crystal  symmetry  case  theory  average volume per atom [Å³ per atom]  experiment
PbSnHfTiO6  F-43m  -  PBE  13.2  -
InGa4AlP6  R3  -1% biaxial strain in the (0001) plane  GFN1-xTB (tight binding)  22.4  -
WMo3S6Se2  Cm  -  PET-OMAD-S+D3(BJ) (machine-learned potential)  16.9  -
Ga5AlSb6  P3m1  -  PET-MAD-S 1.6 (machine-learned potential)  29.0  -
TaAs  I4_1md  -1.5% biaxial strain parallel to (001)  LDA  16.5  -
NaLiTaNbO6  C2  -  MACE-MPA-0 (machine-learned potential)  13.5  -
rhombohedral BaTiO3  R3m  -  PBEsol  12.8  volume = 12.84 Å³/atom (diffraction)
cubic Cs3Sb  -  -1.2% [110] uniaxial strain  PET-OMAD-S (machine-learned potential)  46.1  -